{"formula": "tetragonal CoCrLi2P2", "sg": "P-4m2", "xc": "WC", "calculated electronic band gap [eV]": 0.00}
{"formula": "orthorhombic Zn3CdS4", "sg": "Amm2", "xc": "GGA-PBEsol", "V/N [Å^3/atom]": 21.7}
{"formula": "monoclinic V4SrO7", "sg": "C2/c", "xc": "PBE+U", "calculated k-mesh bandgap (can be wider than the actual bandgap, values under 0.1 eV given as 0) [eV]": 1.32}
{"formula": "orthorhombic NbTaAl2O8", "sg": "Imm2", "xc": "GGA-PBE", "hole effective mass (harmonic mean over directions) [m0]": 1.785}
{"formula": "tetragonal SrLi4Se2Cl2", "sg": "P4/mmm", "xc": "PBE0@PBE", "calculated electronic band gap [eV]": 4.84}
{"formula": "moissanite-6H (SiC)", "case": "+1% uniaxial strain along [11-20], other dimensions held", "xc": "GFN1-xTB (tight binding)", "remark": "doubtful", "electron band mass [m0]": 0.61, "measured": "unstrained SiC (6H, P63mc): electron mass 0.69 m_e"}
{"formula": "rhombohedral CdCs2Se2O6", "sg": "R-3m", "case": "+0.75% biaxial strain in the (10-10) plane", "xc": "LDA", "electron band mass [m0]": 0.62}
{"formula": "Fe2PtPd", "sg": "Pmmm", "case": "on the lattice of Fe2PtNi", "xc": "BLYP", "magnetic moment per atom [μB per atom]": 1.56}
{"formula": "WMoS4", "case": "atomically thin sheet, +1.5% uniaxial strain in its plane, at right angles to a shortest lattice vector", "xc": "GFN1-xTB (tight binding)", "hole effective mass (harmonic mean over directions) [m0]": 1.104, "strain energy [meV/atom]": 1.935, "uniaxial stress (tension positive) [N/m]": 1.340}
{"formula": "tetragonal ZnLi2OSe", "sg": "P4/mmm", "case": "-1.2% uniaxial strain along [100]", "xc": "r²SCAN", "calculated electronic band gap [eV]": 0.64}
{"formula": "tetragonal FeBa2TeO6", "sg": "P4/mmm", "case": "P4/mmm order with 33% unlike pairs", "xc": "GGA-PBEsol", "mass density [g/cm^3]": 6.749, "mean NN distance [Å]": 2.178}
{"formula": "monoclinic Sc3GaN4", "sg": "C2/m", "xc": "GGA-PBE", "hole effective mass (harmonic mean over directions) [m0]": 0.466}
{"formula": "CrSi2", "sg": "P6422", "case": "+1.2% uniaxial strain along [0001]", "xc": "PET-OMat-S+D3(BJ) (machine-learned potential)", "remark": "without LO-TO splitting", "highest optical phonon frequency at Γ [cm⁻¹]": 480, "measured": "unstrained CrSi2 (P6422): highest zone-centre phonon 456 cm⁻¹ (single crystal, 295 K, circularly polarised Raman)"}
{"formula": "cubic NiCoMnSi", "sg": "F-43m", "xc": "GGA-PBE", "V/N [Å^3/atom]": 11.4}
{"formula": "trigonal HgZn5S6", "sg": "P3m1", "xc": "Stillinger-Weber (force field)", "Voigt–Reuss–Hill shear modulus [GPa]": 22.76, "isotropic Young's modulus in the Voigt–Reuss–Hill (VRH) scheme [GPa]": 62.22, "elastic constant C11 [GPa]": 106.3, "elastic constant C12 [GPa]": 59.33, "elastic constant C13 [GPa]": 62.95, "elastic constant C33 [GPa]": 120.4}
{"formula": "Cs2Tl2I3Cl3", "sg": "R3m", "case": "+0.5% biaxial strain in the (0001) plane", "xc": "LDA", "remark": "doubtful", "electron band mass [m0]": 0.24}